Computed values

When ScN (Fm-3m) is measured, the highest zone-centre phonon is 340.7 cm⁻¹ (film, spectroscopic ellipsometry). With DFT-PBE, we obtain for rock-salt scandium mononitride (-3% biaxial strain in the (001) plane) (remark: without LO-TO splitting) a highest zone-center phonon of 374 cm-1. With PBE+D3(BJ), we obtain for matlockite-type bismuth chloride oxide (+2% uniaxial strain along [001]) (remark: without LO-TO splitting) a highest zone-center phonon of 469 cm-1. With DFT-r2SCAN, we obtain for marcasite-type ruthenium diarsenide (-1.5% uniaxial strain along [010]) (remark: without LO-TO splitting) a highest zone-center phonon of 310 cm-1. With MACE-MPA-0 (machine-learned potential), we obtain for trigonal GeNbCSn (space group P3m1) (remark: without LO-TO splitting) a highest zone-center phonon of 511 cm-1. Calculations on auricupride (AuCu3) with CHGNet 0.3.0 (machine-learned potential) (remark: without LO-TO splitting) yield a highest zone-center phonon of 179 cm-1. Calculations on L12 Pd3Sn (space group Pm-3m) (-0.5% uniaxial strain along [111]) with rev-vdW-DF2 (remark: without LO-TO splitting) yield a highest zone-center phonon of 201 cm-1. With PET-OMAD-S+D3(BJ) (machine-learned potential), we obtain for InGaSc2N4 (space group P-42m) (remark: without LO-TO splitting) a highest zone-center phonon of 634 cm-1. With PET-OMAD-S+D3(BJ) (machine-learned potential), we obtain for AlPS2Te2 (space group C2) (remark: without LO-TO splitting) a highest zone-center phonon of 501 cm-1. With DFT-PBEsol, we obtain for cubic SnTiO4 (space group F-43m) (remark: without LO-TO splitting) a highest zone-center phonon of 964 cm-1. Calculations on monoclinic CdZn2OTe2 (space group Cm) with MACE-MPA-0 (machine-learned potential) (remark: without LO-TO splitting) yield a highest zone-center phonon of 438 cm-1. With PET-MAD-S 1.6 (machine-learned potential), we obtain for tetragonal In2PN (space group P-4m2) (at 2 GPa) (remark: without LO-TO splitting) a highest zone-center phonon of 449 cm-1. Calculations on ScInN2 (space group P4/mmm) (+1% uniaxial strain along [001]) with SevenNet-0 (machine-learned potential) (remark: without LO-TO splitting) yield a highest zone-center phonon of 429 cm-1. Calculations on hexagonal LaAg3Si2 (space group P6/mmm) with PET-OMAD-S (machine-learned potential) (remark: without LO-TO splitting) yield a highest zone-center phonon of 288 cm-1. With PET-MAD-S 1.6 (machine-learned potential), we obtain for orthorhombic NbTi3Si2Ge2 (space group Pmmm) (remark: without LO-TO splitting) a highest zone-center phonon of 374 cm-1. With DFT-PBE, we obtain for MnIn2O4 (space group Fd-3m) (+0.75% biaxial strain in the (001) plane) (remark: without LO-TO splitting) a highest zone-center phonon of 521 cm-1. Calculations on cubic antiperovskite Sr3SnO with DFT-r2SCAN (remark: without LO-TO splitting) yield a highest zone-center phonon of 253 cm-1.